Simulation summary

According to LDA, Sc2InN3 (Immm) (-2% uniaxial strain along [010]) (remark: doubtful: it includes the strain energy of another functional's geometry) has an E(ε) − E(0) of -2.757 meV per atom.

When NiWO4 (P2/c) is measured, the ordered moment is 2.25 μB (for Ni, by neutron diffraction, on a single crystal). At the mBJ level, NiWO4 (P2/c) (spins ferromagnetic) shows a maximum site-projected spin moment of 1.797 μB.

Experiment gives TiO2 (Pbcn) an optical gap of 3.18 eV (nanostructure, roughly, taken as an indirect gap, at an unstated temperature, by EELS and diffuse reflectance, on a nanocrystalline powder). At the HSE06 level, titanium(IV) oxide-II (-1% uniaxial strain along [010]) shows a calculated VBM–CBM gap of 4.1 eV.

At the r2SCAN level, TiGeSiO6 (P2) (-3% biaxial strain in the (001) plane, other dimensions held) shows a calculated VBM–CBM gap of 5.0 eV.